DFT results

BaCu6As2 (space group P4/mmm) by r²SCAN → volume 16.9 Å³/atom
La6TiGe2S14 (space group P3) by r²SCAN → volume 23.7 Å³/atom
In0.375Ga0.625Se (space group P63/mmc), random alloy by r2SCAN+rVV10 → volume 26.5 Å³/atom
Ti0.75Mn0.25B2 (space group P6/mmm), random alloy by r²SCAN → volume 8.4 Å³/atom
Ga0.75P0.25N (space group P63mc), random alloy by r²SCAN (remark: The cell didn't keep the structure that is given, since its atoms moved up to 1.6 Å from their sites, so its values are those of a distorted form) → volume 11.6 Å³/atom
Cu2Ge0.733Sn0.267Te3 (space group Imm2), random alloy by r2SCAN+rVV10 → volume 26.9 Å³/atom
Mo0.381Cr0.619Si2 (space group P6222), random alloy by r²SCAN → volume 12.3 Å³/atom
AgIn0.25Al0.75Te2 (space group I-42d), random mixed crystal by r2SCAN+rVV10 → volume 31.0 Å³/atom
Fe0.25Mn0.75Pd (space group P4/mmm), random mixed crystal by r²SCAN → volume 14.5 Å³/atom
Lu6Ge4O17 (space group P2/c) by r²SCAN → volume 13.6 Å³/atom; vs experiment: volume = 13.47 Å³/atom (diffraction)
Ba3Sc2Cr2As2O5 (space group I4/mmm) by r²SCAN → volume 17.9 Å³/atom
YZr4N4 (space group I4/m) by r²SCAN → volume 14.0 Å³/atom
Gd0.25Y1.75WO6 (space group P212121), random alloy by r²SCAN → volume 13.1 Å³/atom
Ni2.25Cu0.75Pt (space group Pm-3m), random mixed crystal by r²SCAN → volume 12.1 Å³/atom
PbTe0.743S0.257 (space group Fm-3m), random mixed crystal by r2SCAN+rVV10 → volume 32.3 Å³/atom
Au0.492Pt0.508 (space group Fm-3m), random mixed crystal by r²SCAN → volume 16.3 Å³/atom
MnGeTe4 (space group P2/m) by r2SCAN+rVV10 → volume 27.4 Å³/atom
Lu0.5Tb0.5VO4 (space group I41/amd), random mixed crystal by r²SCAN → volume 13.1 Å³/atom
Al0.25Hf0.75B2 (space group P6/mmm), random mixed crystal by r²SCAN → volume 9.6 Å³/atom
Ga0.733Ru0.267Sb (space group F-43m), random mixed crystal by r2SCAN+rVV10 → volume 27.5 Å³/atom
V0.75Ge0.25O2 (space group Pmma), random mixed crystal by r2SCAN+U → volume 9.7 Å³/atom
Ni0.746Ir0.254 (space group Fm-3m), random mixed crystal by r²SCAN → volume 11.7 Å³/atom
Sr4PdO6 (space group R-3c) by r²SCAN → volume 14.8 Å³/atom
Pt0.75Ni0.25Te2 (space group P-3m1), random mixed crystal by r2SCAN+rVV10 → volume 24.5 Å³/atom